Computed values

| compound | symmetry | case | method | remark | ω_max(Γ) [cm⁻¹] | expt. |
|---|---|---|---|---|---|---|
| trigonal ordered AlAs0.5Sb0.5 | P3m1 | - | PET-OMAD-S+D3(BJ) (machine-learned potential) | without LO-TO splitting | 364 | - |
| orthorhombic NiPdZn2 | Pmmm | - | optB88-vdW | without LO-TO splitting | 231 | - |
| NaZnP | P4/nmm | -1.5% uniaxial strain along [001] | PBEsol | without LO-TO splitting | 300 | - |
| orthorhombic ordered Mg0.5Zn0.5O | Pmn21 | -0.8% axial strain in the [001] direction | PBE | without LO-TO splitting | 601 | - |
| Mg2SnS3 | P-3m1 | - | PET-OMat-S (machine-learned potential) | without LO-TO splitting | 338 | - |
| AlB2-type B2Ti | P6/mmm | - | rev-vdW-DF2 | without LO-TO splitting | 877 | - |
| hexagonal BiGaINa | P63mc | - | PET-OMAD-S (machine-learned potential) | without LO-TO splitting | 174 | - |
| B3 OZn | - | (111) plane strained biaxially by -0.5% | PET-OMat-S (machine-learned potential) | without LO-TO splitting | 367 | OZn (P63mc): highest zone-centre phonon = 552 cm⁻¹ (the silent B1 mode, at 10 K, by inelastic neutron scattering, on a single crystal) |
| CdHgSTe | P3m1 | +0.8% biaxial strain in the (0001) plane | PET-OMat-S+D3(BJ) (machine-learned potential) | without LO-TO splitting | 253 | - |
| orthorhombic MnO4W | Cmmm | - | SevenNet-l3i5 (machine-learned potential) | without LO-TO splitting | 723 | MnO4W (P2/c): highest zone-centre phonon = 885 cm⁻¹ (Raman scattering) |
| orthorhombic AlAuF4 | Cmmm | - | PET-MAD-S 1.6+D3(BJ) (machine-learned potential) | without LO-TO splitting | 671 | - |
| rhombohedral BiPt2SbY2 | R3m | - | PET-OMat-S (machine-learned potential) | without LO-TO splitting | 190 | - |
| tetragonal LuO4Ta | P-4m2 | - | PBEsol | without LO-TO splitting | 675 | - |
| Hf2CoNiSi2 | R3m | - | PET-OMat-S (machine-learned potential) | without LO-TO splitting | 294 | - |
| NbMoN2 | P3m1 | - | MACE-MPA-0 (machine-learned potential) | without LO-TO splitting | 476 | - |
| SiSn | Pmma | -0.75% biaxial strain in the (001) plane | PBE | without LO-TO splitting | 393 | - |
| rhombohedral AgC2FeO6 | R-3 | ε = -3% along [0001], all other strain components zero | PET-OMat-S (machine-learned potential) | not the ground state; without LO-TO splitting | 1365 | - |
| Ta2WRu | P4/mmm | +1.5% uniaxial strain along [110] | PET-OMat-S (machine-learned potential) | without LO-TO splitting | 206 | - |
| rhombohedral Al2O3 | R3m | +1.2% axial strain in the [0001] direction | PBEsol | without LO-TO splitting | 865 | unstrained Al2O3 (corundum, R-3c): highest zone-centre phonon = 751 cm⁻¹ (ceramic, Raman backscattering) |
| rock salt AsY | - | 3 GPa | PBE | without LO-TO splitting | 192 | - |
| WC-type NNb | P-6m2 | (11-20) plane strained biaxially by +1.5% | SevenNet-l3i5 (machine-learned potential) | without LO-TO splitting | 513 | - |
| tetragonal ordered W0.5Mo0.5O3 | P4mm | - | MACE-MPA-0 (machine-learned potential) | without LO-TO splitting | 964 | - |
| tetragonal N2NbRu | P4/mmm | 6 GPa | PBE | without LO-TO splitting | 479 | - |
| orthorhombic ordered Hf0.5Zr0.5Sn0.5Si0.5O4 | Pmmm | - | MACE-MPA-0 (machine-learned potential) | without LO-TO splitting | 838 | - |